{"compound": "trigonal YAl3In2N6", "space_group": "P3m1, #156", "system": "O_N defect (site 1 of 6), site fraction 1/24", "method": "DFT-PBEsol", "remark": "doubtful", "net μ_spin per cell [μB]": 0.111, "largest local magnetic moment (spin contribution) [μB]": 0.008}
{"compound": "HInO2", "space_group": "Pmn21", "method": "SevenNet-0+D3(BJ) (machine-learned potential)", "formation enthalpy [eV per atom]": -1.52}
{"compound": "trigonal GeSi14C", "space_group": "P3m1, #156", "method": "DFT-PBEsol", "DOS within ~0.4 eV of E_F [states/eV per atom]": 0.075}
{"compound": "monoclinic TaNbAl6", "space_group": "C2/m, #12", "system": "(010) surface, d_slab = 9.6 Å", "method": "DFT-r2SCAN", "remark": "doubtful: it includes the strain energy of another functional's geometry", "E_surf [J/m²]": 2.17}
{"compound": "trigonal Al3NPAs", "space_group": "P3m1, #156", "system": "(11-20) surface, d_slab = 7.3 Å", "method": "DFT (LDA)", "theoretical lowest direct bandgap [eV]": 1.220}
{"compound": "tetragonal HfO2", "space_group": "P4_2/nmc, #137", "system": "neutral V_O defect, O-rich case, periodic cell with 48 atoms", "method": "DFT-PBE", "remark": "doubtful: it includes the strain energy of another functional's geometry", "energy of formation [eV]": 5.96}
{"compound": "tetragonal Li2MnF6", "space_group": "P4_2/mnm, #136", "system": "neutral V_F defect (site 1 of 2), 36-atom supercell", "method": "PBEsol+U", "net μ_spin per cell [μB]": 13, "largest local magnetic moment (spin contribution) [μB]": 3.737}
{"compound": "orthorhombic ScTaB2", "space_group": "Pmn2_1, #31", "method": "DFT-PBEsol", "average volume per atom [A^3/atom]": 11.9}
{"compound": "monoclinic Ga3AlN4", "space_group": "Cm, #8", "system": "(010) surface, d_slab = 8.0 Å", "method": "HSE06@PBE", "electron affinity [eV]": 3.57}
{"compound": "rhombohedral InGaN2", "space_group": "R3m, #160", "method": "DFT-r2SCAN", "theoretical lowest direct bandgap [eV]": 0.400, "measured": "In0.5Ga0.5N (alloy, wurtzite, P63mc): band gap = 1.75 eV (film, 295 K, optical absorption)"}
{"compound": "Al9In3S14", "space_group": "Pm", "method": "DFT-r2SCAN", "remark": "doubtful: it includes the strain energy of another functional's geometry", "ΔH_mix relative to In6S7 (P21/m) and Al6S7 (P21/m) [meV per atom]": -8.193}
{"compound": "Ti3Se2Te4", "space_group": "P3m1", "system": "Cl substituting for Se (site 1 of 2), 1 in 8", "method": "optB88-vdW", "DOS within ~0.4 eV of E_F [states/eV per atom]": 0.490}
{"compound": "willemite-II Si3N4", "system": "C_N defect, site fraction 1/16", "method": "DFT (LDA)", "unit cell dimension a [Å]": 6.452, "average distance from the impurity site to the 3 nearest atoms [Å]": 1.812, "change in average atomic volume [%]": 1.198}
{"compound": "monoclinic Ge4S3Se5", "space_group": "C2, #5", "system": "(100) surface, d_slab = 5.1 Å", "method": "DFT-PBE", "mean nearest-neighbor separation [Å]": 2.296, "film thickness measured between the outermost atomic centers [Å]": 3.613, "minimum nearest-neighbour distance [Å]": 2.204}
{"compound": "VO2", "system": "(001) film, about 7 Å thick, with Ti for the outermost V", "method": "DFT-PBE", "E_vac − E_F [eV]": 3.85}
{"compound": "NbW2MoSi8", "space_group": "Cmmm", "method": "DFT-PBEsol", "bulk modulus [GPa]": 216}
{"compound": "ZrPtSi2", "space_group": "Pmn21", "system": "(100) surface, 8.1 Å film", "method": "DFT (LDA)", "DOS within ~0.2 eV of E_F [states/eV per atom]": 0.372}
{"compound": "trigonal Mo2S2SeTe", "space_group": "P3m1, #156", "system": "Sb_Mo defect (site 4 of 4), site fraction 1/12", "method": "r2SCAN+rVV10", "theoretical energy separation between the highest filled and lowest empty states [eV]": 0.000}
{"compound": "monoclinic WMo2S6", "space_group": "Cm, #8", "method": "DFT-PBE", "remark": "doubtful", "average electron effective mass [m_0]": 0.62}
{"compound": "orthorhombic CdHgZnS3", "space_group": "Imm2, #44", "system": "(010) surface, d_slab = 5.9 Å", "method": "PBE+D3(BJ)", "ionization potential (IP) [eV]": 5.60}
{"compound": "TaNb2C3", "space_group": "I4/mmm", "system": "(001) surface, 13.4 Å film", "method": "DFT-PBE", "E_vac − E_F [eV]": 3.52}
{"compound": "fcc Ir", "system": "(110) surface, d_slab = 5.5 Å", "method": "DFT-PBE", "theoretical E_g [eV]": 0.00, "measured": "bulk Ir (fcc, Fm-3m): band gap = 0 eV (a metal, no gap)"}
{"compound": "monoclinic HfSnGe2O8", "space_group": "Cm, #8", "method": "MACE-MPA-0 (machine-learned potential)", "average volume per atom [A^3/atom]": 12.5}
{"compound": "SnHf3O8", "space_group": "C2/m", "method": "RPBE", "remark": "doubtful: it includes the strain energy of another functional's geometry", "formation enthalpy [eV per atom]": -2.80}
{"compound": "monoclinic Zn5S4Te", "space_group": "Cm, #8", "system": "Se_S defect (site 2 of 4), site fraction 1/12", "method": "DFT-PBEsol", "unit cell dimension a [Å]": 6.762, "unit-cell edge length b [Å]": 3.904, "c lattice constant [Å]": 16.12, "average distance from the impurity site to the 4 nearest atoms [Å]": 2.444, "change in average atomic volume [%]": 1.036}
{"compound": "tetragonal TaTe4", "space_group": "P4/mcc, #124", "method": "DFT-r2SCAN", "unit cell dimension a [Å]": 6.617, "c lattice constant [Å]": 6.919, "mass per unit volume [g/cm³]": 7.579, "mean nearest-neighbor separation [Å]": 2.892, "minimum nearest-neighbour distance [Å]": 2.892, "measured": "a = 6.51, c = 6.81 Å (powder X-ray diffraction)"}
{"compound": "orthorhombic Si5CGe4", "space_group": "Imm2, #44", "system": "(100) surface, d_slab = 5.6 Å", "method": "DFT-PBEsol", "E_vac − E_F [eV]": 4.69}
{"compound": "rhombohedral LaGaSc2O6", "space_group": "R3, #146", "system": "neutral V_Sc defect (site 1 of 2), 40-atom cell, μ_i = μ_i(pure element)", "method": "DFT-r2SCAN", "remark": "doubtful: it includes the strain energy of another functional's geometry", "energy of formation [eV]": 13.14}
{"compound": "tetragonal TiVMnFe", "space_group": "P4mm, #99", "system": "(110) surface, d_slab = 4.1 Å", "method": "SevenNet-l3i5 (machine-learned potential)", "E_surf [J/m²]": 2.24}
{"compound": "hexagonal CaPt5", "space_group": "P6/mmm, #191", "method": "DFT-r2SCAN", "mass per unit volume [g/cm³]": 15.46, "mean nearest-neighbor separation [Å]": 2.750, "unit cell dimension a [Å]": 5.358, "c lattice constant [Å]": 4.388, "Pt–neighbour distance averaged over the 6 closest atoms [Å]": 2.682, "measured": "a = 5.322, c = 4.368 Å"}
{"compound": "Si4Sn3Ge", "space_group": "Pm", "method": "DFT-PBEsol", "formation enthalpy [eV per atom]": 0.15}
{"compound": "sphalerite-type CdTe", "system": "(110) surface, d_slab = 11.4 Å", "method": "DFT-PBEsol", "theoretical E_g [eV]": 1.31, "measured": "bulk CdTe (F-43m): band gap = 1.45 eV (298 K)"}